SevenNet-0 (machine-learned potential) gives CoGeNiSi [Pmm2] (biaxial ε∥ = -2%, (100) plane) an energy relative to the unstrained cell of 5.911 meV/atom and a mean in-plane stress, positive in tension of -3.744 GPa.
r²SCAN gives zinc tin antimonide [I-42d] a calculated band gap of 0.2 eV. In experiments on it, the band gap is 0.4 eV.
PBEsol predicts that GaLi2Rh [F-43m] (biaxial ε∥ = +1.5%, (001) plane) has a volume of 13 Å³/atom. In experiments on unstrained GaLi2Rh (F-43m), the volume is 13.72 Å³/atom (diffraction).
PBE predicts that V3Mn2Ga6 [Pmmn] has a volume of 14 Å³/atom.
GLLB-SC predicts that AlAs3Ga2 [Imm2] (biaxial ε∥ = +4.5%, (001) plane) has a calculated band gap of 0.8 eV.
PBE gives HfO6Pb2Ti [Pmm2] a longest distance from O to its first shell of neighbours of 2.110 Å.
PBE+D2 gives Cu2ScTi [P4/mmm] (biaxial ε∥ = -3.6%, (001) plane) a density of states within about 0.2 eV of the Fermi level of 1.303 states/eV per atom, a mean Fermi velocity of 2.252 10⁵ m/s, a largest spin moment on one atom of 0.001 μB and an energy relative to the unstrained cell of 27.02 meV/atom.
PBE+U predicts that wolframite-type nickel tungstate has an energy of formation of -1.9 eV/atom. In experiments on it, the formation enthalpy is -270.9 kcal/mol, or -1.958 eV/atom (298 K).
r²SCAN gives BBr3Ca3N2 [R32] (biaxial ε∥ = +1%, (0001) plane) a lattice constant a of 16.18 Å, a lattice constant c of 11.94 Å, a density of 2.936 g/cm³, a mean distance to the nearest neighbour of 2.223 Å, a shortest distance from Ca to its first shell of neighbours of 2.304 Å and a longest distance from Ca to its first shell of neighbours of 2.363 Å.
PET-OMAD-S (machine-learned potential) gives InBN2 [P3m1] an elastic constant C11 of 86.01 GPa, an elastic constant C12 of 259.1 GPa, an elastic constant C13 of 109.6 GPa, an elastic constant C33 of 544.1 GPa and an elastic constant C44 of 62.63 GPa.
PBE gives InGaZnO4 [R3m] (remark: doubtful: it includes the strain energy of another functional's geometry) an energy of formation of -1.6 eV/atom.
PBE gives CGe3NbSi3 [R3m] an energy of formation of 0.3 eV/atom.
PBEsol gives a sheet of SnSSe (remark: doubtful) an ionization energy of 6.0 eV.
PBEsol gives AgLiO6Ta2 [R32] (+3% biaxial strain parallel to (0001), zero out-of-plane strain) (remark: doubtful) a hole mass (harmonic mean over directions) of 2.005 m_e.
PBEsol predicts that orthorhombic Ni3Sn2 (biaxial ε∥ = -1%, (001) plane) has a lattice constant a of 6.989 Å, a lattice constant b of 5.096 Å, a lattice constant c of 8.139 Å, a density of 9.475 g/cm³, a mean distance to the nearest neighbour of 2.498 Å and a shortest distance from Ni to its first shell of neighbours of 2.459 Å. Experimentally, Ni3Sn2 (Pnma) has a = 7.121, b = 5.193, c = 8.145 Å (powder XRD, on the paper's own axes).
LAK gives cubic CsPbBr3 [Pm-3m] (-0.75% biaxial strain in the (001) plane) a hole mass (harmonic mean over directions) of 0.208 m_e, an energy relative to the unstrained cell of 0.984 meV/atom and a mean in-plane stress, positive in tension of -0.451 GPa. As measured, unstrained CsPbBr3 (Pnma) has a hole mass of 0.24 m_e (single crystal, angle-resolved photoelectron spectroscopy).
PBE gives Ge3Si [P-3m1] a lattice constant a of 4.011 Å, a lattice constant c of 13.17 Å, a density of 4.450 g/cm³ and a mean distance to the nearest neighbour of 2.453 Å.
GFN1-xTB (tight binding) gives SSeW [P-6m2] (biaxial ε∥ = -1%, (0001) plane) a hole mass (harmonic mean over directions) of 1.176 m_e, an energy relative to the unstrained cell of 2.321 meV/atom and a mean in-plane stress, positive in tension of -2.212 GPa.
HSE06@PBE gives B1 sodium chloride a calculated band gap of 6.3 eV. Experimentally, it has a band gap of 8.97 eV.
PBEsol gives BiLi2NbO6 [P4/m] a density of states within about 0.2 eV of the Fermi level of 0.034 states/eV per atom, a shear modulus (Hill average) of 73.26 GPa, a Young's modulus (Hill average) of 185.7 GPa, an elastic constant C11 of 205.2 GPa, an elastic constant C12 of 115.9 GPa and an elastic constant C13 of 43.71 GPa.
r²SCAN predicts that AgFSSr [P4/nmm] (ε_[001] = -3.6%, uniaxial) has a calculated band gap of 1.8 eV.
r²SCAN predicts that manganese(II) oxide [I-4m2] (biaxial ε∥ = +1.5%, (001) plane) has a net moment of 0.0 μB/atom.
SevenNet-0 (machine-learned potential) predicts that Pt2NiAg2Cu7 [Pmmm] (remark: without LO-TO splitting) has a top optical phonon of 237 cm-1.
r²SCAN gives Ba3O9SrTa2 [P6_3/mmc] (-2.4% biaxial strain parallel to (10-10), zero out-of-plane strain) a mean distance to the nearest neighbour of 2.145 Å, a shortest distance from Ba to its first shell of neighbours of 2.762 Å and a longest distance from Ba to its first shell of neighbours of 3.028 Å.